When Cu₂WNbTi₂ (P4mm) is calculated with GGA-PBEsol, the bulk modulus K is 173 GPa.
When orthorhombic PdRu<sub>6</sub>Nb<sub>5</sub> (Immm) is calculated with PET-OMat-S (machine-learned potential), the lowest ω<sub>opt</sub>(Γ) (< 0 if imaginary) is 72.83 cm^-1.
We ran r²SCAN on the trigonal HgGeSe (11-20) surface (P3m1) (5.9 Å thick film) and found that its E<sub>vac</sub> − E<sub>CBM</sub> is 3.77 eV.
When a two-dimensional (2D) nanosheet of CrInS<sub>3</sub> is calculated with vdW-DF-C09, the highest spin moment of any atom is 3.071 Bohr magnetons.
We ran r²SCAN on Ca6O5F (C2/m) and found that its mean atomic volume is 13.9 Å³ per atom.
When the (101) surface of PdFeOTe (P4/nmm) (7.0 Å film) is calculated with HSE, the net magnetic moment μ is 1.05 μB per atom.
When monoclinic Cu<sub>2</sub>Y<sub>2</sub>Ge (C2/m) is calculated with AM05, the calculated band gap E<sub>g</sub> is 0.00 eV.
When a neutral iridium vacancy (V<sub>Ir</sub>) in tetragonal Al<sub>3</sub>RhIr<sub>2</sub> (P4/mmm) (simulation box of 24 atoms) is calculated with r2SCAN+SOC, the density of electronic states g(E) within roughly 0.4 eV on either side of the Fermi level is 0.255 states/eV per atom.
We ran HSE on the hexagonal TaLaSi<sub>3</sub> (11-20) surface (P6<sub>3</sub>/mmc) (12.4 Å thick film) and found that its calculated band gap E<sub>g</sub> is 0.00 eV.
We ran r2SCAN+rVV10+SOC on a silver atom occupying a palladium lattice site (Ag<sub>Pd</sub>) in rhombohedral Pd<sub>3</sub>Mg<sub>4</sub> (R-3) (substituted fraction x = 1/12) (remark: doubtful: it includes the strain energy of another functional's geometry) and found that its ΔE<sub>sub</sub> is 0.99 eV.
We ran r²SCAN on a tantalum atom occupying a niobium lattice site (Ta<sub>Nb</sub>) in ilmenite-type lithium metaniobate (substituted fraction x = 1/8) and found that its a is 5.210 angstrom, its cell length c is 14.22 angstrom, its average bond length at the dopant site (6 nearest neighbors) is 2.002 angstrom and its relative change in volume per atom is 0.000 %.
When a neutral Rb vacancy in RbZn4As3 (P4/mmm) (32-atom cell, from the pure elements) is calculated with GGA-PBEsol, the formation enthalpy is 2.01 eV.
We ran GGA-PBEsol on a neutral palladium-on-tellurium antisite defect (Pd<sub>Te</sub>) in trigonal AuPd<sub>2</sub>Te<sub>6</sub> (P-31m) (simulation box of 27 atoms) and found that its density of electronic states g(E) within roughly 0.4 eV on either side of the Fermi level is 0.487 states/eV per atom.
We ran HSEsol on the (001) surface of KTlCdSnTe4 (I222) (12.7 Å film) (remark: doubtful: it includes the strain energy of another functional's geometry) and found that its specific surface energy is 0.18 J/m^2.
When a gallium atom occupying an aluminum lattice site (Ga<sub>Al</sub>) in rhombohedral AlCu<sub>2</sub>Co<sub>2</sub> (R-3m) (substituted fraction x = 1/7) is calculated with r²SCAN, the spin polarization near the Fermi level is -46.26 % and the highest spin moment of any atom is 1.717 Bohr magnetons.
When the orthorhombic La<sub>2</sub>LiO<sub>3</sub>H (010) surface (Immm) (9.3 Å thick film) is calculated with MACE-MPA-0 (machine-learned potential), the specific surface energy is 0.91 J/m^2.
When the tetragonal Co<sub>2</sub>BaN<sub>2</sub> (101) surface (I4/mcm) (7.5 Å thick film) is calculated with PET-OMat-S (machine-learned potential), the specific surface energy is 0.85 J/m^2.
We ran r²SCAN on the hexagonal AlYSi (10-10) surface (P-62m) (6.0 Å thick film) and found that its specific surface energy is 1.16 J/m^2.
We ran r²SCAN on a mercury atom occupying an indium lattice site (Hg<sub>In</sub>) (site 1 of 3) in trigonal GaIn<sub>3</sub>Sc<sub>2</sub>N<sub>6</sub> (P3m1) (substituted fraction x = 1/9) and found that its ΔE<sub>sub</sub> is 3.53 eV.
We ran r²SCAN on the (11-20) surface of CsRbAuCl (R3m) (7.2 Å film) and found that its ionization energy is 4.63 eV.
We ran HISS+SOC on the orthorhombic barium trisulfide (100) surface (Aea2) (10.3 Å thick film) and found that its calculated band gap E<sub>g</sub> is 2.63 eV. Experiment gives BaS3 (P-421m) a band gap of 2.51 eV (nanostructure, diffuse reflectance).
We ran r²SCAN on Sc substituting for Hf in HfPdSn (P63mc) (1 in 12) and found that its density of electronic states g(E) within roughly 0.4 eV on either side of the Fermi level is 0.186 states/eV per atom.
We ran PBEsol+DMFT on a neutral Ni-on-Si antisite (8-fold site) in Co4NiSi5 (P4/m) (30-atom cell) and found that its maximum long-time d-shell magnetic moment in the paramagnetic phase is 0.203 Bohr magnetons and its instantaneous d-shell moment (maximum over sites) is 1.317 Bohr magnetons.
We ran r2SCAN+SOC on a lithium atom occupying a silver lattice site (Li<sub>Ag</sub>) (13-fold site) in rhombohedral ZnAg<sub>4</sub>Mg<sub>2</sub>Ba (R-3m) (substituted fraction x = 1/16) and found that its density of electronic states g(E) within roughly 0.4 eV on either side of the Fermi level is 0.422 states/eV per atom.